DFT results

As measured, TaC (phase not stated) has a mean surface energy of 1.29 J/m² (1373 K). According to optB88-vdW, the (110) face of rock-salt tantalum carbide (4.7 Å thick layer) (remark: doubtful: it includes the strain energy of another functional's geometry) has a surface energy of 3.63 J/m².
At the r2SCAN level, HfZrTi2VN5 (space group Imm2) shows a density of states within about 0.4 eV of the Fermi level of 0.418 states/eV per atom, a spin polarisation near the Fermi level of 10.76 % and a largest spin moment on one atom of 1.404 μB.
Experimentally, PbS0.5Se0.5 (alloy, Fm-3m) has a band gap of 0.33 eV (300 K). At the HSEsol level, ordered PbS0.5Se0.5 (space group P4/mmm) shows a calculated band gap of 0.69 eV.
At the PBEsol level, GeSiN2O (space group Cm) shows a calculated band gap of 3.24 eV.
At the r2SCAN level, InGaS3 (space group R3c) shows a volume of 20.2 Å³ per atom.
Measurements on Te (P3121) find a work function of 4.95 eV. At the r2SCAN level, the (0001) face of trigonal tellurium (7.9 Å thick layer) shows a work function of 4.79 eV.
At the PBE level, tellurium-site bromine (next to 1 Al and 3 Cr) in CuCr4AlTe8 (space group I-4m2) (1 out of 16) (remark: doubtful: the moment doesn't fit the electron count, so bands are partly filled on this k-mesh) shows a net spin moment of the cell of 24.89 μB and a largest spin moment on one atom of 3.184 μB.
According to PBE, Si5C3 (space group P-43m) has a density of 2.886 g/cm³, a mean distance to the nearest neighbour of 1.998 Å, a lattice constant a of 4.665 Å, a mean distance from Si to its 4 nearest neighbours of 2.057 Å and a mean distance from C to its 4 nearest neighbours of 1.971 Å.
At the r2SCAN level, a neutral N vacancy in TiNb3C2N2 (space group P-6m2) (32-atom cell) shows a density of states within about 0.4 eV of the Fermi level of 0.403 states/eV per atom.
According to PET-OMat-S (machine-learned potential), FeMoAs2 (space group Pmn2_1) has a lowest optical phonon at the zone centre (negative if imaginary) of 83.37 cm⁻¹.
According to PBEsol, ordered PtSi0.5Ge0.5 (space group Pmc2_1) has a density of 13.10 g/cm³, a mean distance to the nearest neighbour of 2.437 Å, a lattice constant a of 3.658 Å, a lattice constant b of 6.010 Å, a lattice constant c of 5.658 Å and a mean distance from Si to its 8 nearest neighbours of 2.648 Å.
At the PBE level, gold-site lithium in LaAu2Si2 (space group I4/mmm) (1 out of 10) shows a density of states within about 0.4 eV of the Fermi level of 0.284 states/eV per atom.
According to r2SCAN, C15 ZrMo2 (space group Fd-3m) has a density of states within about 0.4 eV of the Fermi level of 0.573 states/eV per atom.
At the PBE+D3(BJ) level, a nanosheet of 3R-tantalum disulfide (space group R3m) (thickness 1 layer) shows a density of states within about 0.2 eV of the Fermi level of 0.748 states/eV per atom.
According to LDA, the (100) face of LaScAl2O6 (space group Imm2) (10.6 Å thick layer) (remark: doubtful: the cells may differ in a second way, such as a distortion that only some of them made, so their differences needn't come from the stated change) has an ionization energy of 5.90 eV.
According to PBEsol, neutral interstitial nitrogen in GaAlNP (space group P3m1) (36-atom cell, μi = μi(pure element)) has a formation energy of 0.38 eV.
According to LDA, a sheet of SnPtSe4 (space group C2/m) (1 layer) has an ionization energy of 5.63 eV.
According to PBE, cobalt-site aluminum in A15 V3Co (1 out of 8) has a substitution energy of 0.37 eV.
At the MACE-MPA-0+D3(BJ) (machine-learned potential) level, neutral selenium on the sulfur site in ordered In0.25Ga0.75Se0.75S0.25 (space group P3m1) (32-atom cell, μi = μi(pure element)) shows a formation energy of 0.09 eV.
According to PBEsol, the (11-20) face of ordered In0.75Al0.25N (space group P3m1) (6.9 Å thick layer) has an ionization energy of 5.45 eV.
At the LDA level, a sheet of Sn8TeS3Se4 (remark: doubtful: the cell and its end members may not have kept one structure) shows an energy of mixing from Sn2SSe and Sn2TeSe as such sheets of 0.600 meV/atom.
At the PBE level, the (110) face of CdBiS2Br (space group C2/m) (7.8 Å thick layer) shows a calculated band gap of 1.99 eV.
In the lab, LaScO3 (Pnma) shows a volume of 13.31 Å³/atom (diffraction). At the PBEsol level, orthorhombic lanthanum scandate shows a volume of 13.1 Å³ per atom.
According to HSE03, neutral interstitial carbon in TiSiC2 (space group R3m) (calculated in a cell of 28 atoms) has a calculated widest gap near the Fermi level of 0.924 eV and a calculated gap between filled and empty levels of 0.924 eV.